Computed values

Q: What does HSE06 give for a Pd-on-Ag substitution in tetragonal W₄Ag (I4/m) (1/5 substitution)?
A: The ΔE_sub is -1.42 eV.

Task: estimate the HSE12 result for the (110) facet of triclinic KBr₃ (P-1) (film thickness 10.9 Å).
Answer: electron affinity 4.23 eV

Q: What does BLYP give for orthorhombic SrLaSi₃ (Cmcm)?
A: The DOS within ~0.4 eV of EF is 0.557 states/eV per atom.

Task: estimate the AM05 result for the (010) facet of monoclinic Cs₂In₂As₂O (C2/m) (film thickness 8.7 Å).
Answer: electron affinity 2.49 eV

Task: estimate the v2-sregTM result for monoclinic W₂Ni₃IrCo₂ (Pm).
Answer: DOS within ~0.4 eV of EF 0.817 states/eV per atom

Task: estimate the PBEsol result for the (100) facet of tetragonal Ir₂Rh (I4/mmm) (film thickness 5.4 Å).
Answer: surface energy 3.30 J m⁻²

Q: What does HSE03 give for the (11-20) facet of rhombohedral CoCu₅Sn₆ (R-3) (film thickness 3.5 Å)?
A: The calculated band-gap energy is 0.00 eV.

Q: What does r2SCAN+rVV10 give for the (110) facet of tetragonal MgY₂Sc (P4/mmm) (film thickness 12.4 Å) (remark: doubtful: it includes the strain energy of another functional's geometry)?
A: The surface energy is 1.14 J m⁻².

Task: estimate the PBEsol result for monoclinic In₅CPN₃ (Cm) (remark: doubtful: the cells may differ in a second way, such as a distortion that only some of them made, so their differences needn't come from the stated change).
Answer: optical reflectivity at a wavelength of 589 nm 35.51 %, RI at 589 nm 3.281, extinction coefficient κ (λ = 589 nm) 1.423, RI at 193 nm 1.735 and extinction coefficient κ (λ = 193 nm) 2.047

Task: estimate the HSE06 result for a neutral Ta-site vacancy (next to 5 As, 3 P and 3 Ta) in monoclinic Ta₃MoAs₄P₄ (Cm) (simulation box of 36 atoms).
Answer: DOS within ~0.4 eV of EF 0.248 states/eV per atom

Task: estimate the EAM (force field) result for Ag7Au2Cu6 (R3).
Answer: max. Γ phonon freq. (computed cell) 215.5 1/cm and ΔH_mix relative to Au₃Cu₂ (P-3m1) and Ag₃Cu₂ (P-3m1) 7.558 meV atom⁻¹

Q: What does r2SCAN give for the (110) facet of tetragonal Ta₄WRu (P4/mmm) (film thickness 9.0 Å)?
A: The average nearest-neighbor distance is 2.683 Å, the slab thickness between the outermost nuclei is 6.728 Å and the shortest interatomic distance is 2.560 Å.

Q: What does r2SCAN-L give for GaAl2N2P (P3m1)?
A: The DOS within ~0.4 eV of EF is 0.068 states/eV per atom.

Task: estimate the PBEsol result for a neutral Te vacancy in CdZn2STe2 (I-4m2) (30-atom cell, from the pure elements).
Answer: formation energy 1.97 eV

Q: What does HSE06 give for a Pb-on-Sr substitution in orthorhombic Sr₂CeO₄ (Pbam) (1/8 substitution)?
A: The calculated largest energy gap near the Fermi level is 3.578 eV and the calculated E_gap (HOMO-LUMO) is 3.578 eV.

Q: What does r2SCAN+D3(BJ) give for the (100) facet of tetragonal K₂NaScF₆ (I4/m) (film thickness 8.9 Å)?
A: The valence band maximum below the vacuum level is 7.14 eV.

Q: What does LDA give for the (010) facet of orthorhombic Bi₂S₂Se (Immm) (film thickness 8.3 Å)?
A: The valence band maximum below the vacuum level is 5.53 eV.

Task: estimate the LDA result for Hf2TeSe7 (Pm) (remark: doubtful: it includes the strain energy of another functional's geometry).
Answer: ΔH_mix relative to HfTe₄ (P4/mcc) and HfSe₄ (P4/mcc) 1.444 meV atom⁻¹

Q: What does r2SCAN give for tetragonal ordered Ta₀.₅Nb₀.₅Sn₂ (I4/mcm)?
A: The DOS within ~0.4 eV of EF is 0.524 states/eV per atom.

Task: estimate the r2SCAN result for the (100) facet of orthorhombic UFe₂CSi (Cmcm) (film thickness 3.7 Å) (remark: doubtful).
Answer: DOS within ~0.2 eV of EF 0.709 states/eV per atom, spin polarization near the Fermi level 22.31 % and highest spin moment of any atom 1.499 Bohr magnetons

Task: estimate the r2SCAN result for the (010) facet of monoclinic Sr₂AlGeP (P2₁/m) (film thickness 16.9 Å).
Answer: surface energy 0.91 J m⁻²

Q: What does HSE06 give for rhombohedral ordered PbSe₀.₆₂₅Te₀.₃₇₅ (R-3m)?
A: The unit-cell edge length a is 4.454 Å and the unit-cell parameter c is 87.27 Å.

Task: estimate the DD-RSH-CAM result for Sr2PbO4-type Cd₂SnO₄.
Answer: calculated largest energy gap near the Fermi level 3.065 eV and calculated E_gap (HOMO-LUMO) 3.065 eV

Task: estimate the r2SCAN+SOC result for rhombohedral BaPt₃ (R-3m).
Answer: DOS within ~0.2 eV of EF 0.526 states/eV per atom

Task: estimate the LDA result for a Br-on-N substitution in orthorhombic Ge₂N₂O (Cmc2₁) (1/16 substitution) (remark: doubtful: it includes the strain energy of another functional's geometry).
Answer: ΔE_sub 3.90 eV

Q: What does r2SCAN give for an Ag-on-Mg substitution in spinel Mg₂VO₄ (1/8 substitution)?
A: The DOS within ~0.4 eV of EF is 0.252 states/eV per atom, the spin polarization near the Fermi level is 99.25 %, the total magnetic moment per cell is 3.001 Bohr magnetons and the highest spin moment of any atom is 0.918 Bohr magnetons.

Q: What does r2SCAN+SOC give for Nb substituting for Ti (14-fold site) in Ti2Sn (P63/mmc) (1 in 24) (remark: doubtful: it includes the strain energy of another functional's geometry)?
A: The ΔE_sub is 0.12 eV.

Task: estimate the PET-OMAD-S (machine-learned potential) result for orthorhombic BaSr₅Sn₂Te₈ (Amm2).
Answer: polycrystalline transverse sound velocity 1.885 km s⁻¹ and Debye temperature ΘD from the average sound velocity 189.1 K

Task: estimate the PBEsol result for tetragonal Cr₄ZnGaS₈ (I-4m2).
Answer: DOS within ~0.4 eV of EF 0.278 states/eV per atom, spin polarization near the Fermi level -46.24 % and highest spin moment of any atom 2.570 Bohr magnetons

Q: What does PBEsol give for a (110) surface slab of W₅As₄ (thickness t ≈ 14 Å)?
A: The DOS within ~0.2 eV of EF is 0.573 states/eV per atom.

Q: What does vdW-DF-cx give for the (10-11) facet of ilmenite-type MgGeO₃ (film thickness 12.3 Å)?
A: The calculated lowest direct band-gap energy E_dir is 2.608 eV.
When bulk MgGeO3 (Pbca) is measured, the optical gap is 5.68 eV (polycrystal, 295 K, diffuse reflectance).

Task: estimate the r2SCAN+rVV10 result for W4Se3Te5 (Cm).
Answer: Se–neighbour distance averaged over the 3 closest atoms 2.548 Å